YIn2Al2N5 (space group Cm, no. 8) by DFT (PBE) => hole mass (harmonic mean over directions) 1.567 m_e
Nb2WMoS8 (space group P3m1, no. 156), ε_biax = +3% in the (0001) plane by GFN1-xTB (tight binding) (remark: doubtful: it relaxed to a cell whose proportions differ from the given one's by over 8%) => density of states within about 0.4 eV of the Fermi level 0.492 states/eV per atom, energy relative to the unstrained cell 16.45 meV/atom, mean in-plane stress, positive in tension 4.797 GPa
Ti3Hg (space group Pm-3m, no. 221) by revPBE => volume 18 Å³/atom [experiment: volume = 18.07 Å³/atom (diffraction)]
FePdNiPt (space group P4/mmm, no. 123), ε_biax = +2.4% in the (001) plane by DFT (PBEsol) => magnetic moment 1.1 μB/atom
TaW (space group Cmmm), +2.4% biaxial strain in the (001) plane by rev-vdW-DF2 => lowest optical phonon at the zone centre (negative if imaginary) 143.0 cm⁻¹
moncheite (PtTe2) by rev-vdW-DF2 => density of states at the Fermi level 0.467 states/eV per atom, mean Fermi velocity 5.300 10⁵ m/s
KLaHf2O6 (space group Fm-3m, no. 225), constrained to the KLaTi2O6 lattice by AM05 => calculated band gap 3.2 eV
ScInN2 (space group P3m1, no. 156), (0001) plane strained biaxially by -3%, remaining dimensions unchanged by revPBE+D3(BJ)-ATM => energy relative to the unstrained cell 29.87 meV/atom, mean in-plane stress, positive in tension -11.41 GPa
TaTiW2 (space group F-43m, no. 216) by DFT (PBEsol) => bulk modulus 236 GPa
Li2TaNbO6 (space group R-3, no. 148), under uniaxial strain of +1.6% in the [1-100] direction by DFT (PBE) (remark: doubtful) => electron effective mass 0.62 m_e
rock-salt SrTe by DFT-LDA => Poisson's ratio (Hill average) 0.251, longitudinal speed of sound in a polycrystal 3.710 km/s, transverse speed of sound in a polycrystal 2.139 km/s, elastic Debye temperature 216.4 K
zinc-blende GaN by PBEsol0 => calculated smallest direct gap 3.330 eV [experiment: band gap = 3.3 eV (zincblende, 0 K)]